Simulation summary

silica (No. 141), anatase polymorph as input by PBEsol → calculated smallest direct gap 6.785 eV [observed: SiO2 (P42/mnm): optical gap = 8.75 eV (single crystal, 290 K, optical absorption threshold)]